Calculated properties

Crystal; Symmetry; System; experimental value; Functional; Remark; Result
Ti2AlAg; P4/mmm; -; -; MACE-MPA-0 (machine-learned potential); -; bulk modulus B 116 GPa
ordered BeCd0.5Hg0.5Te2; I-4; -; -; TASK; -; electron band mass 0.25 m0
ZrTiSnS6; P3m1; -2% [11-20] uniaxial strain; -; PET-OMAD-S+D3(BJ) (machine-learned potential); -; atomic volume 19.3 Å³/atom
LaTiO; P4/nmm; -; -; HSE06; -; calculated bandgap energy 0.00 eV
SrCaSi; P4_2/mmc; -; -; PBEsol; -; "C44 12.78 GPa; Poisson's ratio (Hill) 0.267; v_L (polycrystal) 4.758 km s⁻¹; polycrystalline transverse sound velocity 2.683 km s⁻¹; Debye temperature (elastic) 277.3 K"
ordered Mg0.6Zn0.1Cd0.3; Cm; -; -; HSEsol; -; density of electronic states g(E) within roughly 0.4 eV on either side of the Fermi level 0.273 states/eV per atom
BaSrCa2P2O; I4mm; uniaxial ε_[001] = +1%, ε_⊥ = 0; -; MACE-MPA-0 (machine-learned potential); -; lowest q = 0 optical phonon frequency ν_opt (minus sign if imaginary) 74.80 cm⁻¹
ordered In0.5Ga0.5P; Cm; -; -; r2SCAN; -; formation energy from the elements -0.42 eV per atom
CuGaSeTe; I212121; -; CuGaSeTe (I-42d): band gap 1.5 eV (film, optical transmittance and reflectance); HSE06; -; calculated bandgap energy 1.23 eV
double perovskite Sr2AlTaO6; -; -; static permittivity 11.78 (cubic, ordered); PBEsol; -; ε(0) 25.8
PtCu2Al; Pmm2; -; -; PBEsol; -; "lowest q = 0 optical phonon frequency ν_opt (minus sign if imaginary) 99.95 cm⁻¹; total EPC strength λ 0.250; electron mean free path λ (300 K) 15.75 nm"
GePb5C2; Pmm2; -; -; SCAN+rVV10; -; calculated bandgap energy 0.00 eV
CaTaN2; R-3m; -; -; HISS; without LO-TO splitting; highest-frequency Γ mode without LO–TO splitting 666 cm⁻¹
Cd2SnSe2S2; Fmm2; -; -; LDA; -; calculated bandgap energy 0.97 eV
Cs3Bi2Br9; P-3m1; (0001)-plane biaxial strain: -1.5%; unstrained Cs3Bi2Br9 (P-3m1): volume 38.79 Å³/atom (diffraction); r2SCAN; -; atomic volume 38.9 Å³/atom
Hg2Zn3SSe4; R3m; +3.6% biaxial strain in the (11-20) plane; -; r2SCAN; -; strain along the (11-20) plane normal -2.845 %
Nb3C2; P4/mbm; -; -; r2SCAN; -; atomic volume 12.1 Å³/atom
YNiAuZn; R3m; (0001)-plane biaxial strain: +1.5%; -; r2SCAN; -; atomic volume 18.5 Å³/atom
TlGaSSe; C2/m; -1.5% [100] uniaxial strain; -; SCAN+rVV10; -; "energy relative to the unstrained structure 0.703 meV per atom; applied uniaxial stress (σ > 0 for tension) -0.894 GPa"
FePtNi; I4mm; (110)-plane biaxial strain: +0.8%; -; AM05; -; total magnetic moment per atom 1.27 μ_B/atom
wolframite-type MgMoO4; -; -; -; PBEsol; -; "Hill-averaged shear modulus G_H 38.41 GPa; isotropic Young's modulus in the Voigt–Reuss–Hill (VRH) scheme 105.4 GPa; Poisson's ratio (Hill) 0.372; v_L (polycrystal) 6.336 km s⁻¹; polycrystalline transverse sound velocity 2.861 km s⁻¹"
Ba2Ni2Pt; P-3m1; -; -; r2SCAN; -; atomic volume 30.0 Å³/atom
ScCuSe2; R-3m; -; ScCuSe2 (trigonal, P-3): density 5.39 g/cm³ (X-ray); HSE06; -; "calculated density 4.365 g cm⁻³; mean distance to the closest neighbouring atom 2.377 Å; lattice constant a 3.972 Å; lattice parameter c 22.25 Å; average of the 6 shortest interatomic distances from the Sc site 2.710 Å"
SrPbSn2O6; R3; -0.8% [0001] uniaxial strain; -; r2SCAN; without LO-TO splitting; highest-frequency Γ mode without LO–TO splitting 612 cm⁻¹